SnTi2O (space group Cmmm, #65) | MACE-MPA-0 (machine-learned potential) | volume 16.2 Å³ per atom
chalcopyrite CuBSe2 | DFT-r2SCAN | volume 16.9 Å³ per atom
SbAs3S2Se4 (space group Cm, #8) | rVV10 | volume 24.4 Å³ per atom
Mg2Si (space group Fm-3m, #225), +1.2% uniaxial strain along [001] | PET-OMAD-S (machine-learned potential) | volume 21.2 Å³ per atom; vs expt.: unstrained Mg2Si (Fm-3m): volume = 21.22 Å³/atom (diffraction)
LuInNb2O8 (space group Cm, #8) | SevenNet-0 (machine-learned potential) | volume 15.0 Å³ per atom
BaSrGe2O6 (space group Fm-3m, #225) | DFT-PBEsol | volume 11.5 Å³ per atom
FrLaO2 (space group P63/mmc) | HSE03+SOC | volume 21.7 Å³ per atom
pyrite-type GeN2, +0.5% biaxial strain in the (001) plane | r2SCAN-L | volume 8.7 Å³ per atom
GaAl4P5 (space group I-4, #82), +0.8% biaxial strain in the (001) plane | PET-OMAD-S+D3(BJ) (machine-learned potential) | volume 20.0 Å³ per atom
Ti6BP2 (space group P-62m) | r2SCAN+rVV10 | volume 13.9 Å³ per atom
KCuH2 (space group C2/m, #12) | AM05 | volume 16.0 Å³ per atom
HfCuPd3Zn (space group R3m, #160) | DFT-PBEsol | volume 15.3 Å³ per atom